DFT results

Crystal  System  Theory  Volume [Å³/atom]  experiment
simple cubic Si  +1% biaxial strain parallel to (111)  GGA-PBEsol  16.0  unstrained Si (Fd-3m): volume = 20.02 Å³/atom (300 K, diffraction)